Computed values

Calculations on Sn4S3Se (Pmm2) (on the lattice of Pb4S3Se) with rev-vdW-DF2 yield a computed smallest direct gap of 0.697 eV. When SnS0.75Se0.25 (alloy, orthorhombic, Pnma) is measured, the smallest direct gap is 1.2 eV (film, UV-Vis transmission).
Calculations on cubic Zr3InN (No. 221) (-1% uniaxial deformation along [001]) with HSE03 yield a computed band gap of 0.00 eV.
Calculations on HgCl2 (R-3m) with DFT (LDA) yield a computed smallest direct gap of 1.983 eV. As measured, HgCl2 (Pnma) has a band gap of 4.4 eV.
Calculations on cubic PdSe2 (No. 227) with r2SCAN+D3(BJ) yield a volume of 22.7 Å³/atom. When PdSe2 (Pbca) is measured, the volume is 21.20 Å³/atom (diffraction).
Calculations on In2Al5As4Sb3 (R3m) (+0.75% uniaxial strain along [0001]) with hybrid DFT (HSE06) yield a computed smallest direct gap of 0.296 eV.
Calculations on rhombohedral LaY3Zn3Ga (No. 160) (R3m atomic arrangement with 25% mixed pairs) with hybrid DFT (HSE06) yield a computed band gap of 0.00 eV.
With r2SCAN+rVV10, we obtain for orthorhombic PbSnO2 (No. 59) a reflectance at 589 nm of 20.00 %, a refractive index at 589 nm of 2.471, an extinction coefficient at 589 nm of 0.553, a refractive index at 193 nm of 1.710 and an extinction coefficient at 193 nm of 1.394.
With DFT (r2SCAN), we obtain for orthorhombic YRuIr (No. 74) (biaxial ε∥ = -3.6%, (001) plane) a longest distance from Ru to its first shell of neighbours of 2.699 Å and a strain normal to the (001) plane of 5.170 %.